SiGe (space group R3̄m), +0.5% biaxial strain in the (0001) plane
functional: PET-MAD-S 1.6 (machine-learned potential)
volume: 21.6 Å³/atom

YSc2InN4 (space group R-3m)
functional: DFT-PBEsol
static permittivity: 51.7

HfTaSe4 (space group P2/m)
functional: DFT (LDA)
remark: doubtful: it includes the strain energy of another functional's geometry
energy of formation: -1.05 eV/atom

HfZrN₂ (space group P4/mmm)
functional: SevenNet-l3i5 (machine-learned potential)
elastic constant C44: 93.74 GPa
Poisson's ratio (Hill average): 0.295
longitudinal speed of sound in a polycrystal: 6.343 km/s
transverse speed of sound in a polycrystal: 3.420 km/s
elastic Debye temperature: 497.0 K

In₂Ga₂SSe₃, nanosheet
functional: DFT (r2SCAN)
remark: doubtful
ionization energy: 6.41 eV

InGa3As2Sb2 (space group Cmm2)
functional: SevenNet-0 (machine-learned potential)
elastic Debye temperature: 197.0 K

CSi₃ (space group P3m1), +2.4% biaxial strain in the (0001) plane, other dimensions held
functional: DFT (r2SCAN)
density of states within about 0.2 eV of the Fermi level: 0.087 states/eV per atom
mean in-plane stress, positive in tension: 6.082 GPa

ZnO, nanosheet, +0.75% biaxial strain in its plane
functional: PBE+D3
electron affinity: 3.43 eV

orthorhombic CuSe
functional: PET-OMAD-S (machine-learned potential)
volume: 19.0 Å³/atom
expt.: CuSe (P63/mmc): volume = 19.31 Å³/atom (diffraction)

SrMnCO₂ (space group Pmmm)
functional: DFT (r2SCAN)
net moment: 0.00 μB/atom

ZrCl₃ (space group P6₃/mcm), +2% biaxial strain in the (11-20) plane
functional: PBE+D3(BJ)
strain normal to the (11-20) plane: -0.829 %

Sb₂Se₃ (space group Pnma), +1.5% uniaxial strain along [010]
functional: PBE+D3(BJ)
energy relative to the unstrained cell: 1.150 meV/atom
uniaxial stress, positive in tension: 0.938 GPa